KTaS5 (P21/c): calculated and measured properties

### Volume
| source | value | notes |
|---|---|---|
| r2SCAN meta-GGA | 23.91 Å³/atom | calculated |
| r²SCANh | 23.89 Å³/atom | calculated |
| lab | 23.05 Å³/atom | diffraction |